DFT results

formula, space group, method, remark, average volume per atom [Å³/atom], experiment
thortveitite-type Y2Si2O7, -, MACE-MPA-0 (machine-learned potential), -, 13.5, "volume 12.91 Å³/atom (100 K, diffraction)"
TiCu, #187, DFT (PBEsol), -, 13.8, TiCu (P4/mmm): volume 14.08 Å³/atom (diffraction)
In2GaAlO6, Cm, SevenNet-0 (machine-learned potential), -, 11.7, -
Zn4SnSiO8, F-43m, rigid-ion Morse (force field), -, 10.5, -
HfZrBr8, #3, optB88-vdW, -, 32.1, -
Cd4S3Te, #156, DFT (PBEsol), -, 27.0, -
GeSi2, C2/m, DFT (PBEsol), -, 21.0, -
AuCuSn2, #164, PET-MAD-S 1.6 (machine-learned potential), -, 20.7, -
Ag2In, #166, DFT (PBE), -, 20.1, -
CoNiAl2, #4, EAM (force field), -, 11.7, -
LiTaO3, R-3c, DFT (r2SCAN), -, 10.6, "LiTaO3 (R3c): volume 10.57 Å³/atom (293 K, diffraction)"
alpha-quartz GeO2, -, rigid-ion Morse (force field), -, 16.6, "volume 13.54 Å³/atom (298 K, diffraction)"
Na4SnS4, #114, DFT (PBE), -, 24.5, -
EuAl2Si2, #164, DFT (PBE), -, 21.3, "volume 21.98 Å³/atom (293 K, diffraction)"
CoNi2Si6, #71, DFT (LDA), -, 12.5, -
CoPtSi2, P21, DFT (PBEsol), -, 12.4, -
LiF, -, r2SCAN+D3(BJ)-ATM, -, 7.8, volume 8.17 Å³/atom (diffraction)
Ba2HfZrO6, P4/mmm, PW91, -, 15.0, -
MgHgGeSe4, #5, optB88-vdW, -, 27.6, -
LiAg3O2, #72, PBEsol+D3, -, 13.3, volume 14.10 Å³/atom (diffraction)
alpha-BiFeO3, -, DFT (PBE), not the ground state, 12.4, "volume 12.36 Å³/atom (296 K, diffraction)"
CoPtGeSi, #4, MACE-MPA-0 (machine-learned potential), -, 14.0, -
HfZrO4, Pmmn, SevenNet-l3i5 (machine-learned potential), -, 11.5, -
BaNCSCl, P21/m, MACE-MPA-0 (machine-learned potential), -, 24.9, volume 23.32 Å³/atom (diffraction)
LiSi2N3, #36, DFT (PBEsol), -, 9.7, -
Sc3Al2N5, #12, DFT (r2SCAN), -, 10.3, -
Si3Ge5, #215, PET-MAD-S 1.6 (machine-learned potential), -, 21.8, -
Si2SnGe, #157, r2SCAN+rVV10, -, 23.9, -
SnSi3, #31, WC, -, 23.6, -
CdZnO2, #156, MACE-MPA-0 (machine-learned potential), -, 14.6, -
ZrSnGeSiO8, #2, DFT (r2SCAN), -, 10.4, -
MgZnF4, #109, SevenNet-l3i5 (machine-learned potential), -, 11.8, -